Simulation summary

Q: What does SOGGA give for ordered BaCaZnAs0.5P0.5Bi (space group Cm, monoclinic)?
A: The volume is 28.1 Å3/atom.

Task: estimate the HSE06+D3 result for C2H10N2O5 (space group P21212, orthorhombic) (+1.6% biaxial strain in the (100) plane).
Answer: lattice parameter a 7.817 Å, lattice parameter b 10.42 Å, unit-cell edge length c 3.755 Å, density ρ 1.543 g/cc, mean distance to the closest neighbouring atom 1.096 Å and smallest first-neighbour distance of hydrogen 0.984 Å
As measured, C2H10N2O5 (P21212) has a = 8.027, b = 10.298, c = 3.816 Å (diffraction, on the paper's own axes).

Q: What does PBEsol+DMFT give for Ti6NO (space group R-3)?
A: The largest screened d-shell local moment in the paramagnetic phase is 0.127 Bohr magnetons, the maximum instantaneous local moment of a d shell is 1.615 Bohr magnetons and the mass enhancement m*/m is 1.229.

Task: estimate the rVV10 result for rock-salt tin monotelluride (space group Fm-3m, cubic) (-0.8% uniaxial strain along [001]) (remark: doubtful: the gap is so narrow that the bands may be crossed or inverted).
Answer: calculated bandgap energy 0.03 eV
Experiment gives unstrained SnTe (NaCl type, Fm-3m) a band gap of 0.18 eV (at L).

Q: What does PET-OMAD-S (machine-learned potential) give for orthorhombic BeSiN2 (space group Pna21)?
A: The energy relative to the Pca21 phase is -108.2 meV/atom.

Task: estimate the PET-OMat-S (machine-learned potential) result for MnV5B8 (space group C2, monoclinic) (-0.5% biaxial strain in the (100) plane).
Answer: volume 8.3 Å3/atom

Q: What does DSH give for ZnSb2O6 (zinc antimonate) (space group C2/m, monoclinic)?
A: The calculated direct band gap is 3.455 eV.
As measured, ZnSb2O6 (P42/mnm) has a band gap of 3.35 eV (powder, UV-vis diffuse reflectance).

Q: What does AM05 give for ordered Hg0.2Mg0.8Se0.4Te0.6 (space group R3m, rhombohedral) (-1.6% uniaxial strain along [11-20])?
A: The harmonic average of the effective mass of holes over crystal directions is 0.274 m_e.